[r²SCAN+rVV10 shifted to the HSE06 gap] tetragonal PuRa2S6 (#137): RI at 589 nm (polarization ⊥ c) = 2.63, n (E ∥ c, λ = 589 nm) = 2.08
[r2SCAN] orthorhombic TaZr3N2 (#63): real permittivity ε′ at 633 nm = 4.8, imaginary dielectric function ε2(633 nm) = 14
[r2SCAN] monoclinic EuKGe2O6 (#15): NV (300 K) = 6.8e+20 cm^-3, E(VB) − E(VB−1) in the spin channel of the valence-band maximum = 0.00 eV, separation of the valence-band edges of the two spin channels = 0.64 eV
[r²SCAN+U] low-temperature TiNaSi2O6 pyroxene: DOS effective mass md* of the conduction band = 13 m_0, 300 K effective density of conduction-band states NC = 1.1e+21 cm^-3, ΔE to next CB (same spin) = 0.06 eV, hole eff. mass = 48 m_0, density of states effective mass of holes = 18 m_0, NV (300 K) = 1.9e+21 cm^-3
[r2SCAN] skutterudite Fe4PrAs12: centre of gravity of the occupied As 4p states with respect to the Fermi energy = -3.38 eV
[r2SCAN] orthorhombic InAg7Mg2Sb2 (#65): DOS at EF = 0.20 per eV per atom
[r2SCAN] monoclinic Al2Zn12Mg5 (#12): ωp = 5.42 eV, root mean square (RMS) electron velocity on the Fermi surface = 8.20 ×10⁵ m/s, ρ0λ product = 14.7 ×10⁻¹⁶ Ω m², smallest principal plasma frequency = 5.22 eV, maximum Drude plasma frequency = 5.77 eV, resistivity × MFP along the best axis = 13.8 ×10⁻¹⁶ Ω m²
[r2SCAN] hexagonal ZnCu5 (#189): ΔHf = 0.0 eV/atom
[r2SCAN] orthorhombic Ga3IrZr3 (#63): resistivity × MFP, worst axis = 28.1 ×10⁻¹⁶ Ω m²
[r2SCAN] tetragonal Mg2AgRb2F7 (#139): splitting of the top two valence bands = 0.06 eV
[r²SCAN+U] cubic Co4MgCu3O12 (#204): copper 3d occupation number per atom = 9.1, centre of gravity of the occupied Cu 3d states with respect to the Fermi energy = -4.17 eV, cobalt 3d occupation number per atom = 7.1, centre of gravity of the occupied Co 3d states with respect to the Fermi energy = -2.85 eV, oxygen 2p occupation number per atom = 5.0, centre of gravity of the occupied O 2p states with respect to the Fermi energy = -3.58 eV
[r2SCAN] Y2Ge5 (Pmmn): energy width ΔE of the hyperbolic window = 0.00 eV, mean imaginary dielectric constant ε₂ due to interband transitions at wavelengths of 800 to 2500 nm = 37
[HSE06] triclinic KH2PO4 (#2): calculated bandgap = 7.1 eV [lab value: KH2PO4 (tetragonal paraelectric, I-42d): band gap 7.6 eV]
[r2SCAN] orthorhombic Ru6MnSi5 (#65): Mn 3d contribution to N(EF) in states per eV per Mn atom = 0.48, Ru 4d contribution to N(EF) in states per eV per Ru atom = 0.26, Si 3p contribution to N(EF) in states per eV per Si atom = 0.077
[r2SCAN] tetragonal YSc2CBi (#123): Y-site Vzz = -22.0 ×10²¹ V/m², asymmetry parameter η of the Y EFG tensor = 0.00, Sc-site Vzz = -12.5 ×10²¹ V/m², asymmetry parameter η of the Sc EFG tensor = 0.02, unsigned quadrupole coupling constant (QCC) of Sc = 66.4 MHz, highest Sc NQR frequency = 14.2 MHz
[r²SCAN+rVV10] BaSrS2 (R3m): nearest-neighbour Sr–S distance = 3.02 Å, nearest-neighbour Ba–S distance = 3.15 Å
[r2SCAN] La3N2Se (P-3m1): resistivity × MFP, worst axis = 285 ×10⁻¹⁶ Ω m²
[r2SCAN] orthorhombic RuNiZrSc (#47): ruthenium 4d occupation number per atom = 7.5, centre of gravity of the occupied Ru 4d states with respect to the Fermi energy = -2.53 eV
[HSE06] GeO2N (P2/m): calculated bandgap = 5.2 eV
[r2SCAN] SrIr2Ga2B (P4/mmm): N(EF) including spin-orbit coupling = 0.57 per eV per atom
[r2SCAN] tetragonal AuPtNbTa (#99): ΔHf = -0.4 eV/atom
[r²SCAN+rVV10] triclinic C4H12CuN8 (#2): nearest-neighbour N–H distance = 1.02 Å, nearest-neighbour C–H distance = 1.09 Å, dNN(N–N) = 1.16 Å, nearest-neighbour Cu–N distance = 2.00 Å
[r2SCAN] YHf4Ru5 (P4/mmm): DOS at EF = 0.22 per eV per atom
[r2SCAN] La2Ni4RhSi3 (P-4m2): V/N = 16 Å^3/atom